Simulation summary

Within HSEsol, orthorhombic W₃TaMo₂Al₂ (Pmm2, orthorhombic) is found to have a theoretical band gap of 0.00 eV.
Within DFT (r2SCAN), C14 Laves phase ZrRe₂ is found to have a theoretical band gap of 0.00 eV. Experiment gives it a band gap of 0 eV (a metal, no gap).
Mg2Zn3S2O3 (P1) was studied in hybrid DFT (HSE06), where its theoretical band gap equals 2.96 eV.
Within vdW-DF2, Y2TaNbN4O2 (C2) is found to have a theoretical band gap of 1.57 eV.
A (11-20) slab of rhombohedral GaAlAsSb (R3m, rhombohedral) (8.4 Å thick film) was studied in HSE03, where its theoretical band gap equals 1.28 eV.
An atomically thin sheet of rhombohedral WS₂ (4-layer) was studied in r2SCAN+rVV10, where its theoretical band gap equals 1.24 eV. Experimentally, WS2 (R3m) has an optical gap of 2.02 eV (film, 1 layer, photoluminescence band centre).
The (100) surface of U2W (I4/mmm) (6.8 Å film) was studied in HSE12s, where its theoretical band gap equals 0.00 eV.
A (11-20)-oriented film of Sr₂AsI (roughly 9 angstroms thick, using the ordered phase's crystallographic axes, outermost arsenic atoms replaced by antimony) was studied in GW (G0W0@r2SCAN), where its theoretical band gap equals 2.45 eV.
Within TASK, monoclinic NaCuHgGeS₄ (C2, monoclinic) is found to have a theoretical band gap of 1.16 eV.
The (101) surface of WPt5Zn4 (P4/mmm) (8.3 Å film) was studied in hybrid DFT (HSE06), where its theoretical band gap equals 0.00 eV.
tetragonal FeCoGa (I4mm, tetragonal) was studied in DFT (PBEsol), where its theoretical band gap equals 0.00 eV.
orthorhombic MgH₂OCl₂ (Pnma, orthorhombic) was studied in DFT (PBEsol), where its theoretical band gap equals 5.43 eV.
The (110) surface of LaYAgCu (F-43m) (10.2 Å film) was studied in MS-PBEl, where its theoretical band gap equals 0.00 eV.
Within HSEsol+SOC, an atomically thin sheet of monoclinic HfSn₃S₄Se₄ (Cm, monoclinic) (layer count 1) is found to have a theoretical band gap of 1.01 eV.
Within WC, a (100) slab of monoclinic ZrNbNO₃ (P2₁, monoclinic) (5.0 Å thick film) is found to have a theoretical band gap of 2.29 eV.
A (10-10) slab of rhombohedral LiF₂H (R-3m, rhombohedral) (5.2 Å thick film) was studied in vdW-DF2, where its theoretical band gap equals 6.08 eV.
An atomically thin sheet of monoclinic SnTeS₄ (C2/m, monoclinic) (layer count 1) was studied in r2SCAN+D3(BJ), where its theoretical band gap equals 1.02 eV.
A (0001) slab of hexagonal Sr₃CoC₃N₃ (P6₃/m, hexagonal) (8.0 Å thick film) was studied in DFT (PBEsol), where its theoretical band gap equals 0.24 eV.
CsO4Br (I41/amd) was studied in HSE12s, where its theoretical band gap equals 6.26 eV.
Within hybrid DFT (HSE06), triclinic Cd₄Si₃GeP₄As₄ (P1, triclinic) is found to have a theoretical band gap of 1.77 eV.
A (100) slab of monoclinic Pd₂Te₂SeS (P2₁, monoclinic) (18.3 Å thick film) was studied in BEEF-vdW, where its theoretical band gap equals 0.00 eV.
Within DFT (r2SCAN), monoclinic CoTi₂S₄ (C2/m, monoclinic) is found to have a theoretical band gap of 0.00 eV.
The (110) surface of V5Cr4Zn (P4/mmm) (6.2 Å film) was studied in HISS, where its theoretical band gap equals 0.00 eV.
A (010) slab of monoclinic Cs₂Al₂P₂S (C2/m, monoclinic) (5.9 Å thick film) was studied in TASK, where its theoretical band gap equals 2.47 eV.
A (010)-oriented film of SrMg₅In₆ (t_film ≈ 7 Å, surface ∥ parent {110}_tet, Sn replacing the outermost In) was studied in hybrid DFT (HSE06), where its theoretical band gap equals 0.00 eV.
triclinic Ag₂CdGeSe₂Te₂ (P1, triclinic) was studied in DFT (r2SCAN), where its theoretical band gap equals 0.24 eV.
orthorhombic VW₂Fe₄Ga (Pmmm, orthorhombic) was studied in PBEsol+DMFT, where its theoretical band gap equals 0.00 eV.
monoclinic FeSbS (P2₁/c, monoclinic) was studied in DFT (PBEsol), where its theoretical band gap equals 0.56 eV.
A (100) slab of tetragonal SrAu₂Al₂ (P4/nmm, tetragonal) (6.7 Å thick film) was studied in DFT (r2SCAN), where its theoretical band gap equals 0.00 eV.
A (010) slab of monoclinic V₅Pd (C2/m, monoclinic) (9.1 Å thick film) was studied in HISS, where its theoretical band gap equals 0.00 eV.
Within hybrid DFT (HSE06), a (110) slab of monoclinic Y₃Cu₂Zn₄ (C2/m, monoclinic) (7.9 Å thick film) is found to have a theoretical band gap of 0.00 eV.
A (110) slab of tetragonal BaSr₂Zn (P4mm, tetragonal) (11.4 Å thick film) was studied in DFT (PBEsol), where its theoretical band gap equals 0.00 eV.